First-principles data

We ran BEEF-vdW on scheelite-type CaMoO4 (space group I41/a) and found that its V/N is 14 Å³/atom. Experiment gives CaMoO4 (I41/a) a volume of 12.99 Å³/atom (298 K, diffraction).